Computed values

At the r²SCAN+SOC level, Mn3CuAl4 intermetallic (Pmmm, no. 47) shows a net magnetic moment μ of 1.04 Bohr magnetons per atom.

At the PET-MAD-S 1.6 (machine-learned potential) level, Zr3Ge4 (Cmcm) shows a mean atomic volume of 18.8 Å3/atom.

At the GGA-PBEsol level, Y3Ta2N5O2 (I4/mmm) (on the lattice of La3Ta2N5O2) shows a me* of 0.14 m_e.

At the SCAN+rVV10 level, TlCrO2Cl2 (Pmm2) (no spin) shows an energy relative to the FM-initialized state of 1695 meV per Cr atom.

At the r²SCAN level, Cu2CaSiTe4 (I-42m, no. 121) shows a density of 4.955 g cm⁻³, a mean NN distance of 2.621 angstrom, a lattice parameter along the a axis of 6.542 angstrom, a unit-cell parameter c of 11.05 angstrom and a Ca-site bond length averaged over the 4 nearest neighbours of 3.064 angstrom.

At the PET-OMAD-S+D3(BJ) (machine-learned potential) level, C3H9ISn (P21/m, no. 11) (under 3 GPa) shows a minimum optical phonon frequency ω_min at the Γ point (imaginary modes negative) of -156.9 cm-1.

At the GGA-PBEsol level, the titanium rhodium nickel boride Ti2Rh4Ni2B (I4/mmm, no. 139) shows a mean atomic volume of 12.4 Å3/atom.

At the r²SCAN level, BaIr2Cd5 intermetallic (Immm, no. 71) shows a mean atomic volume of 23.8 Å3/atom.

According to SOGGA, the strontium nickel palladium silicide SrNiPdSi (P63mc, no. 186) has a N(E) within ~0.2 eV of EF of 0.550 states/eV per atom and a total energy with respect to the R3m structure of -1.32 meV atom⁻¹.

According to BEEF-vdW, the mercury zinc selenide HgZnSe2 (Cm, no. 8) (+0.75% uniaxial deformation along [11-20]) has a mean atomic volume of 27.9 Å3/atom.

In the lab, CdGeP2 (chalcopyrite, I-42d) shows a band gap of 1.72 eV (300 K, direct, undoped). At the HSE level, CdGeP2 (P-4m2, no. 115) shows a calculated E_gap of 0.53 eV.

According to mBEEF, Sc3CoGa intermetallic (P63/mmc, no. 194) has a N(E) within ~0.2 eV of EF of 0.811 states/eV per atom.

At the LDA (VWN) level, LaLu5Ru4Ni2 intermetallic (I4/mmm, no. 139) shows a N(E) within ~0.4 eV of EF of 0.521 states/eV per atom.

According to GGA-PBEsol, Al2Co3 intermetallic (R-3m, no. 166) has a mean atomic volume of 11.4 Å3/atom.

According to revTPSS, Ag3HfF7 (R3m) has a me* of 0.58 m_e.

According to r²SCAN, the platinum zirconium oxide Pt2Zr2O (P4/mmm, no. 123) has a N(E) within ~0.2 eV of EF of 0.660 states/eV per atom, a G_VRH of 35.86 GPa, an E_VRH of 101.3 GPa, a second-order elastic constant C11 of 309.1 GPa, a second-order elastic constant C12 of 142.0 GPa and a second-order elastic constant C13 of 130.2 GPa.

According to r²SCAN+D3(BJ), monoclinic tetrathiafulvalene (C6H4S4) (under 8 GPa) (remark: without LO-TO splitting) has a top zone-centre optical mode of 3278 cm-1.

According to GGA-PBEsol, HgMnSeTe (P3m1, no. 156) has an enthalpy of formation of -0.06 eV atom⁻¹.

At the MACE-MPA-0 (machine-learned potential) level, the cesium iridium sulfide Cs4IrS4 (C2/m, no. 12) (remark: not the ground state) shows a mean atomic volume of 37.3 Å3/atom.

At the PET-OMat-S (machine-learned potential) level, NbSn4 intermetallic (I-42m, no. 121) shows an enthalpy of formation of 0.03 eV atom⁻¹.

According to HLE16, the barium scandium oxide Ba2Sc2O5 (P4/mmm, no. 123) (under 9 GPa) has a calculated Eg (direct) of 3.257 eV.

In experiments on unstrained CuAl0.5Ga0.5O2 (alloy, R-3m), the band gap is 2.84 eV (optical absorption). According to revTPSS, the copper gallium aluminum oxide Cu2GaAlO4 (P-3m1, no. 164) (+0.8% equibiaxial strain in (0001)) has a calculated E_gap of 1.25 eV.

At the GGA-PBEsol level, Be2Zn2STe3 (Pmm2, no. 25) (under 1 GPa) shows a strong optical absorption onset E_onset at 10 μm⁻¹ of 2.848 eV, a reflectivity at 589 nm of 28.16 %, a refractive index at 589 nm of 3.260, an extinction coefficient k at 589 nm of 0.072, a refractive index at 193 nm of 1.664 and an extinction coefficient k at 193 nm of 2.697.

At the GGA-PBEsol level, FeIr3 (Pm-3m) (+2.25% uniaxial strain along [110], other dimensions held) shows a mean NN distance of 2.665 angstrom, a minimum distance from Ir to its nearest neighbors of 2.665 angstrom and a longest Ir bond length in the first coordination shell of 2.725 angstrom.